Computed values

Formula & Space group & System & Functional & Remark & Result & observed \\
\hline
monoclinic Be3Hg2SnSe6 & C2, no. 5 & - & r2SCAN meta-GGA & doubtful & hole mass (harmonic mean over directions) 0.990 m_e & - \\
rhombohedral Hg2Cd2MgS5 & R3m, no. 160 & at a pressure of 4 GPa & DFT (PBEsol) & - & hole mass (harmonic mean over directions) 0.208 m_e & - \\
rhombohedral Pd5Fe & R32, no. 155 & - & PET-OMat-S (machine-learned potential) & without LO-TO splitting & highest zone-center phonon 221 cm-1 & - \\
monoclinic ZnAg2SiO4 & Pc, no. 7 & -0.8% equibiaxial strain in (001) & PET-MAD-S 1.6 (machine-learned potential) & - & volume 12.9 Å³/atom & unstrained ZnAg2SiO4 (Pc): volume = 12.98 Å³/atom (diffraction) \\
Li2NbVS4 & P-6m2 & - & PET-OMat-S (machine-learned potential) & - & shear modulus (Hill average) 53.45 GPa; Young's modulus (Hill average) 132.6 GPa; elastic constant C11 186.0 GPa; elastic constant C12 73.46 GPa; elastic constant C13 33.69 GPa; elastic constant C33 134.2 GPa & - \\
alpha-NbO2 & I41/a & -1% biaxial strain in the (001) plane & r2SCAN meta-GGA & - & lowest optical phonon at the zone centre (negative if imaginary) 69.49 cm⁻¹ & - \\
hexagonal LaSH & P-6m2, no. 187 & at a pressure of 9 GPa & DD-r2SCANH & - & computed band gap 3.10 eV & - \\
triclinic C12H11Cl3CoN6 & P-1, no. 2 & at a pressure of 1 GPa & r2SCAN+rVV10 & - & largest spin moment on one atom 2.458 μB & - \\
2H-WSe2 & P63/mmc, no. 194 & under +2.25% shear between [11-20] and [1-100] & TASK & doubtful & electron effective mass 0.55 m_e & - \\
orthorhombic TaInO4 & Cmcm, no. 63 & -0.8% equibiaxial strain in (001) & M06-SX & - & computed smallest direct gap 5.490 eV & - \\
V2Mn3CoGe2 & R3m & - & MACE-MPA-0 (machine-learned potential) & without LO-TO splitting & highest zone-center phonon 282 cm-1 & - \\
SrMgO4 & C2 & +1.5% biaxial strain in the (100) plane, other dimensions held & r2SCAN meta-GGA & - & onset of strong absorption (10 per μm) 3.993 eV; reflectance at 589 nm 8.718 %; refractive index at 589 nm 1.838; extinction coefficient at 589 nm 0.000; refractive index at 193 nm 1.999; extinction coefficient at 193 nm 0.150 & - \\
InBiS2 & C2/m & at 3 GPa & DFT (PBEsol) & - & lattice constant a 16.80 Å; lattice constant b 3.660 Å; lattice constant c 6.295 Å; density 6.698 g/cm³; mean distance to the nearest neighbour 2.596 Å; shortest distance from S to its first shell of neighbours 2.556 Å & - \\
C54 TiGe2 & - & +2% strain applied along the [100] axis & r2SCAN-L & - & density of states within about 0.2 eV of the Fermi level 0.356 states/eV per atom & - \\
monoclinic HgK2Se2 & C2/m, no. 12 & - & PET-OMat-S (machine-learned potential) & - & lowest optical phonon at the zone centre (negative if imaginary) 17.09 cm⁻¹ & - \\
AuS & P63/mmc & - & DFT-LDA & - & formation energy 0.20 eV/atom & - \\